[PBEsol+D3(BJ)] NaZnSeH in R-3m: mean electron mass = 0.18 electron masses
[r2SCAN+SOC] Cu3Sn in P63/mmc, -1% biaxial strain in the (0001) plane (remark: doubtful): density of states within about 0.2 eV of the Fermi level = 0.282 states/eV per atom, energy relative to the unstrained cell = 1.752 meV/atom
[Hartree-Fock+SOC] AgLiHgSiS4 in I-4 (remark: without LO-TO splitting): top optical phonon = 540 cm⁻¹
[r2SCAN meta-GGA] SrBiS2Cl in C2/m: volume = 29.4 Å³ per atom
[GGA-PBEsol] K4CdAs2 in R-3m (remark: without LO-TO splitting): top optical phonon = 257 cm⁻¹
[revPBE0] CsTe in Pbam: calculated band gap = 2.54 eV
[GGA-PBEsol] Sr2PtZnN in P4/mmm: resistivity times mean free path, ρλ (in the basal plane) = 18.50 10⁻¹⁶ Ω m², resistivity times mean free path, ρλ (along c) = 6.858 10⁻¹⁶ Ω m², Poisson's ratio (Hill average) = 0.288, longitudinal speed of sound in a polycrystal = 4.019 km/s, transverse speed of sound in a polycrystal = 2.191 km/s, elastic Debye temperature = 260.0 K
[rev-vdW-DF2] 3R-molybdenum disulfide in R3m, +3% uniaxial deformation along [11-20]: volume = 18.1 Å³ per atom [measured: unstrained MoS2 (R3m): volume = 17.73 Å³/atom (diffraction)]
[BEEF-vdW] CaNi3ZnAl in P2/m, -1% uniaxial strain along [100]: calculated band gap = 0.00 eV
[r2SCAN meta-GGA] Mo2AlRh in P4/mmm: volume = 14.7 Å³ per atom
[r2SCAN+rVV10] ordered MoS0.5Se0.5Te in R3m, under biaxial strain of +2.4% in the (0001) plane: strain normal to the (0001) plane = -1.564 %
[PBEsol+D3(BJ)] AlB2N3 in I-4m2, under biaxial strain of +2.25% in the (110) plane: energy relative to the unstrained cell = 12.61 meV/atom, mean in-plane stress, positive in tension = 12.11 GPa
[r2SCAN meta-GGA] TaTiNb4Si4 in P4/m, under biaxial strain of -0.5% in the (001) plane: lowest optical phonon at the zone centre (negative if imaginary) = 112.5 cm⁻¹
[HSE06 hybrid DFT] Ga4AlN2As3 in R3m, under biaxial strain of -0.5% in the (0001) plane: density of states within about 0.2 eV of the Fermi level = 0.074 states/eV per atom, energy relative to the unstrained cell = 0.524 meV/atom, mean in-plane stress, positive in tension = -0.930 GPa
[r2SCAN meta-GGA] PdIn2SnBi in P3m1, on the lattice of CuIn2SnBi: mean distance to the nearest neighbour = 2.794 Å, mean distance from the Pd site to its 7 nearest neighbours = 2.781 Å
[GGA-PBEsol] MgTlAlSeTe3 in P1: calculated band gap = 0.37 eV